1. brownmillerite Ca2MnFeO5: r2SCAN+U volume 12.3 Å³/atom
2. tetragonal Ta3In (P4/nmm, tetragonal): r2SCAN+rVV10 volume 19.0 Å³/atom
3. Sc2GeSe4 (Fd-3m), Sn on Sc's site: r2SCAN+rVV10, against HSE06's band edges position of the defect's donor level below E_CBM 1.16 eV, acceptor ionization energy 0.09 eV, min(E_T − E_V, E_C − E_T) for the deepest defect level 0.09 eV
4. spinel MgRh2O4 (Fd-3m, cubic): DFT-HSE06 volume 11.0 Å³/atom [experiment: volume 11.08 Å³/atom (diffraction)]
5. M'-type LuTaO4: an optimally tuned hybrid (PBE-based, with a spin-orbit correction) computed optimally tuned hybrid-functional separation between the lowest direct gap and the fundamental gap 0.31 eV
6. GeSb2Te4 (R3m): r2SCAN+rVV10 computed smallest valence-to-conduction band separation at the same k-point 0.25 eV
7. Mg8Hg3RhS12 (P1): DFT-r2SCAN bulk modulus 60 GPa
8. rhombohedral Cs2HfW3O12 (R-3m, rhombohedral): DFT-HSE06 computed energy gap 3.98 eV [experiment: CsHf0.5W1.5O6 (alloy, Fd-3m): band gap 3.5 eV (diffuse reflectance)]
9. trigonal VFe3Si2 (P-3m1, trigonal): DFT-r2SCAN enthalpy of formation -0.32 eV/atom
10. Co24Pt5 (I-43m), (110) surface: DFT-r2SCAN surface formation energy 2.31 J m-2
11. Y3Pt (Pnma): DFT-PBEsol bulk modulus 60 GPa
12. tetragonal Nb2RuB2 (P4/mnc, tetragonal): DFT-r2SCAN enthalpy of formation -0.69 eV/atom
13. orthorhombic Rb2TiO3 (Cmce, orthorhombic): DFT-HSE06 computed energy gap 5.62 eV
14. Hf2SnC MAX phase (P63/mmc): DFT-r2SCAN surface energy of the most stable facet and termination 1.20 J m-2, Φ (lowest-energy face, lowest-energy termination) 5.15 eV
15. monoclinic PdRh2Te6 (C2/m, monoclinic): DFT-r2SCAN shear elastic modulus 32 GPa, Young's modulus E 83 GPa
16. (111)-oriented orthorhombic Rb2Zn5As4 surface (Cmcm, orthorhombic): DFT-r2SCAN surface formation energy 0.44 J m-2